{"formula": "tsumoite (BiTe)", "case": "+3% shear strain between [0001] and [1-100]", "xc": "PBE+D3(BJ)", "energy relative to the unstrained structure [meV/atom]": 3.877, "tangential stress [GPa]": 1.255}
{"formula": "purple plague (Al₂Au)", "sg": "Fm3̄m, no. 225", "case": "+1% uniaxial strain along [111], other dimensions held", "xc": "LAK", "D(E) averaged from about 0.2 eV below to about 0.2 eV above E_F [states/eV per atom]": 0.295, "mean Fermi velocity ⟨v_F⟩ [10⁵ m/s]": 11.27, "energy relative to the unstrained structure [meV/atom]": 1.060, "σ (uniaxial, tension positive) [GPa]": 1.864}
{"formula": "orthorhombic MoZr₂N₃", "sg": "Immm, no. 71", "xc": "TPSS", "remark": "doubtful: it includes the strain energy of another functional's geometry", "formation energy from the elements [eV/atom]": -1.3}
{"formula": "trigonal Al₂W₃Ti₃C₄", "sg": "P3̄m1, no. 164", "case": "-0.75% biaxial strain in the (10-10) plane", "xc": "optB88-vdW", "computed VBM–CBM gap [eV]": 0.0}
{"formula": "hexagonal TiIn₂MnO₆", "sg": "P6̄m2, no. 187", "xc": "revPBE", "remark": "doubtful: the average over energy may be far from the value at the Fermi level itself, and can even change the other way", "D(E) averaged from about 0.2 eV below to about 0.2 eV above E_F [states/eV per atom]": 0.349, "electron spin polarization in an energy window around E_F [%]": 31.06}
{"formula": "trigonal Fe₂Ti₄CN", "sg": "P3̄m1, no. 164", "xc": "PBEsol", "D(E) averaged from about 0.2 eV below to about 0.2 eV above E_F [states/eV per atom]": 0.632, "electron spin polarization in an energy window around E_F [%]": -8.06, "largest local magnetic moment (spin contribution) [μB]": 0.928}
{"formula": "tetragonal ZrSnSe₄", "sg": "I4̄, no. 82", "xc": "PBE", "mean atomic volume [Å^3/atom]": 35}
{"formula": "trigonal AlSc₂N₃", "sg": "P3̄m1, no. 164", "case": "-0.8% uniaxial strain along [0001]", "xc": "CHGNet 0.3.0+D3(BJ) (machine-learned potential)", "energy relative to the unstrained structure [meV/atom]": 0.574, "σ (uniaxial, tension positive) [GPa]": -2.302}
{"formula": "trigonal Al₂Hf₄CN", "sg": "P3̄m1, no. 164", "xc": "PBE", "D(E) averaged from about 0.2 eV below to about 0.2 eV above E_F [states/eV per atom]": 0.368}
{"formula": "AlN", "xc": "PBE", "mean atomic volume [Å^3/atom]": 11, "expt.": "volume = 10.43 Å³/atom (diffraction)"}
{"formula": "defect chalcopyrite In₂ZnTe₄", "case": "at 1.5 GPa", "xc": "PBE+D3(BJ)", "direction-averaged hole mass m_h (harmonic mean) [m_0]": 0.171}
{"formula": "trigonal CoFeMn", "sg": "P3m1, no. 156", "case": "+2.4% uniaxial strain along [11-20], other dimensions held", "xc": "vdW-DF-cx", "remark": "doubtful", "D(E) averaged from about 0.2 eV below to about 0.2 eV above E_F [states/eV per atom]": 1.411, "mean Fermi velocity ⟨v_F⟩ [10⁵ m/s]": 2.840, "electron spin polarization in an energy window around E_F [%]": -5.27, "largest local magnetic moment (spin contribution) [μB]": 0.875}
{"formula": "rhombohedral CrNaSe₂", "sg": "R3̄m, no. 166", "case": "+3% biaxial strain in the (0001) plane", "xc": "r²SCAN", "largest local magnetic moment (spin contribution) [μB]": 3.233, "energy relative to the unstrained structure [meV/atom]": 13.74, "mean in-plane stress σ_∥ (positive = tensile) [GPa]": 3.463, "expt.": "unstrained CrNaSe2 (R-3m): ordered moment = 2.36 μB (for Cr, powder neutron diffraction)"}
{"formula": "tetragonal SnPbO₃", "sg": "P4mm, no. 99", "xc": "HSE06", "computed VBM–CBM gap [eV]": 1.9, "expt.": "SnPbO3 (Fd-3m): band gap = 2.8 eV (powder, UV-vis diffuse reflectance)"}
{"formula": "trigonal WMoSe₄", "sg": "P3̄m1, no. 164", "xc": "PBEsol", "computed VBM–CBM gap [eV]": 0.8, "expt.": "Mo0.5W0.5Se2 (monolayer, P63/mmc): optical gap = 1.65 eV (monolayer, 12 K, photoluminescence)"}
{"formula": "Ge7Sn", "sg": "P3m1", "case": "-1.5% biaxial strain in the (0001) plane", "xc": "GFN1-xTB (tight binding)", "remark": "without LO-TO splitting", "highest optical phonon frequency at Γ [1/cm]": 251, "expt.": "Ge0.875Sn0.125 (alloy, diamond cubic, biaxially strained, Fd-3m): highest zone-centre phonon = 291.1 cm⁻¹ (film, 300 K, Raman spectroscopy)"}
{"formula": "Ba2FeTaO6", "sg": "P4/mmm", "case": "at 12 GPa", "xc": "PBE", "D(E) averaged from about 0.2 eV below to about 0.2 eV above E_F [states/eV per atom]": 0.259, "electron spin polarization in an energy window around E_F [%]": -36.47, "largest local magnetic moment (spin contribution) [μB]": 3.297}
{"formula": "GaAlN2", "sg": "Pmc21", "xc": "HSEsol", "computed direct band gap [eV]": 4.124}
{"formula": "tetragonal PdPtTi₆", "sg": "P4/mmm, no. 123", "xc": "WC", "magnetization M [μB per atom]": 0.2}
{"formula": "trigonal ReSnS₄", "sg": "P3m1, no. 156", "xc": "PBEsol", "D(E) averaged from about 0.2 eV below to about 0.2 eV above E_F [states/eV per atom]": 0.424, "electron spin polarization in an energy window around E_F [%]": 73.11, "largest local magnetic moment (spin contribution) [μB]": 0.638}
{"formula": "PbSiGe2", "sg": "P-4m2", "case": "P222 order", "xc": "LDA", "remark": "doubtful: it includes the strain energy of another functional's geometry", "energy relative to the ordered P4̄m2 structure [meV/atom]": 0.005}
{"formula": "hexagonal Co₃Rh", "sg": "P6̄m2, no. 187", "case": "at 20 GPa", "xc": "PET-OMat-S (machine-learned potential)", "mean atomic volume [Å^3/atom]": 11}
{"formula": "trigonal Sb₂AlP₃", "sg": "P3m1, no. 156", "xc": "PBEsol", "crystal density [g/cm3]": 3.756, "average nearest-neighbor distance [angstrom]": 2.476, "a-axis lattice constant [angstrom]": 3.803, "length of lattice vector c [angstrom]": 12.83, "avg. NN distance at the Sb site (4 neighbors) [angstrom]": 2.817}
{"formula": "orthorhombic WVTaN₃", "sg": "Amm2, no. 38", "xc": "LDA", "D(E) averaged from about 0.2 eV below to about 0.2 eV above E_F [states/eV per atom]": 0.409}
{"formula": "rhombohedral Mn₃ZnMgLiO₈", "sg": "R3m, no. 160", "case": "-0.75% biaxial strain in the (0001) plane", "xc": "SevenNet-l3i5 (machine-learned potential)", "energy relative to the unstrained structure [meV/atom]": 0.955, "mean in-plane stress σ_∥ (positive = tensile) [GPa]": -1.921}
{"formula": "orthorhombic SnS", "sg": "Pnma, no. 62", "case": "+2% uniaxial strain along [001]", "xc": "PBEsol", "energy relative to the unstrained structure [meV/atom]": 0.618, "σ (uniaxial, tension positive) [GPa]": 0.450}
{"formula": "orthorhombic Nb₄Ta₄SiCN₄", "sg": "C222, no. 21", "xc": "WC", "D(E) averaged from about 0.4 eV below to about 0.4 eV above E_F [states/eV per atom]": 0.426}
{"formula": "trigonal ZnMgO₂", "sg": "P3m1, no. 156", "xc": "rigid-ion Morse (force field)", "mean atomic volume [Å^3/atom]": 9}
{"formula": "orthorhombic PbTi₂Ba₃O₉", "sg": "Cmmm, no. 65", "xc": "r2SCAN+rVV10", "average electron effective mass [m_0]": 0.47}
{"formula": "marcasite FeS₂", "sg": "Pnnm, no. 58", "xc": "PBE", "remark": "doubtful", "direction-averaged hole mass m_h (harmonic mean) [m_0]": 0.955}
{"formula": "orthorhombic Hf₂GeSiO₈", "sg": "Cmm2, no. 35", "xc": "PBE", "average electron effective mass [m_0]": 0.53}
{"formula": "orthorhombic CrO₃", "sg": "Ama2, no. 40", "case": "-3.6% biaxial strain in the (001) plane", "xc": "PET-OMat-S+D3(BJ) (machine-learned potential)", "mean atomic volume [Å^3/atom]": 14, "expt.": "unstrained CrO3 (Ama2): volume = 14.71 Å³/atom (diffraction)"}